Computed values

BaCa2N2 [P-3m1] by r²SCAN → net spin moment 0.0 μ_B/atom
Al in +3% strained Si(001) in the presence of Br (Δμ = −0.4 eV) by r2SCAN → critical Δμ for surface clearing -1.12 eV, average of the surface stress 0.102 N/m, distance to the nearest phase boundary 0.68 eV
12 nm of Si with 2×10²⁰ cm⁻³ P on 1×10¹⁷ cm⁻³ B, after 0.7 s at 950 °C by r2SCAN solubility by mass action in a pair-diffusion simulation → surface active concentration C_act 11.9 10¹⁹ cm⁻³
La2RuIr [I4/mmm], (101) surface by r2SCAN+rVV10 → surface energy per unit area 1.0 J m⁻²
ZrNF [Pmmn] by r2SCAN+D4 → mean atomic volume 13 Å3/atom
OsZn4 [P-3m1] by GGA-PBEsol → density ρ 10.85 g/cm^3, DOS at E_F 0.50 per eV per atom
NaSnBr3 [R-3] by a fit to the RPA's screening (on r2SCAN's bands) → range-separation parameter 1.12 Å⁻¹
Ge-substituted ATO-type GaPO4 in the H form by the DFT code (rVV10) → E_bind(NH3) 130 kJ mol⁻¹, E_bind(H2O) 83.8 kJ mol⁻¹, density ρ 2.92 g/cm^3, maximum diameter of a sphere that can diffuse through 4.0 Å
Ba2CuO2I [R-3m], (10-17)-oriented surface by r2SCAN+rVV10 → surface energy per unit area 0.5 J m⁻²
Cs5GdO4 [Cmc21] by r²SCAN (remark: the magnetic order is undecided) → site magnetic moment (max.) 6.80 μB, μ_0M 0.28 T, energy advantage of parallel spin alignment over the best alternative arrangement 0.0 meV per magnetic atom
La2PaPO4 [R-3m] by r²SCAN → density ρ 7.23 g/cm^3, E_compound − E_competing phases 45 meV atom⁻¹, E_coh 7.01 eV atom⁻¹
HfOSe [P4/nmm] by HSE06 → theoretical E_gap 1.7 eV
Al2V2Re2O15 [R-3m] by LDA → formation energy per atom -2.4 eV atom⁻¹
FeB-type GdCu by r²SCAN → mean atomic volume 22 Å3/atom; vs experimental value: GdCu (Pm-3m): volume 21.47 Å³/atom (diffraction)
Li3InO3 [P-31m] by r²SCAN → net spin moment 0.0 μ_B/atom
CN/3C-SiC(111) (Si face, ε = +1%) by GGA-PBEsol → reaction energy for surface grafting 0.302 eV per site
RbKSiF6 [F-43m] by r²SCAN → net spin moment 0.0 μ_B/atom
Zr2WTc [Fm-3m], (111) surface by r2SCAN+rVV10 → surface energy per unit area 2.6 J m⁻²
TiHCl [R-3m] by r2SCAN+rVV10 (remark: the magnetic order is undecided) → net spin moment 0.0 μ_B/atom
K2NaLu3O6 [C2/m] by HSE06 → theoretical E_gap 5.3 eV
HfO2: polar orthorhombic HfO2 with 1 Al and 3 H added, and 1 Hf removed, structure 941622 by PBEsol → E − E_initial -1.01 eV
zavaritskite (BiOF) by HSE06 → theoretical direct band gap 4.55 eV; vs experimental value: band gap 3.64 eV (optical gap)
YCuPb [P63mc] by r²SCAN → mean atomic volume 22 Å3/atom
SrO2 [I4/mmm], compare: structure by GGA-PBEsol → volume calculated with the PBEsol functional 13.61 Å3/atom, E_f (PBEsol) -1.974 eV atom⁻¹; vs experimental value: volume 13.76 Å³/atom (diffraction), formation enthalpy -153.6 kcal/mol, or -2.22 eV/atom (298 K)